PBE run on TiIn (space group P4/mmm), +0.75% uniaxial strain along [100] finished: volume per atom = 19.5 Å3/atom
PET-MAD-S 1.6 (machine-learned potential) run on Al3NPSb (space group Cm), +0.5% uniaxial strain along [100] finished: volume per atom = 18.5 Å3/atom
PBEsol run on baddeleyite-type titanium dioxide finished: volume per atom = 9.5 Å3/atom; vs lab value: volume = 8.68 Å³/atom (diffraction)
PET-MAD-S 1.6 (machine-learned potential) run on CaSO4 (space group F-43m), -1% uniaxial strain along [111] finished: volume per atom = 25.3 Å3/atom; vs lab value: unstrained CaSO4 (Cmcm): volume = 12.72 Å³/atom (diffraction)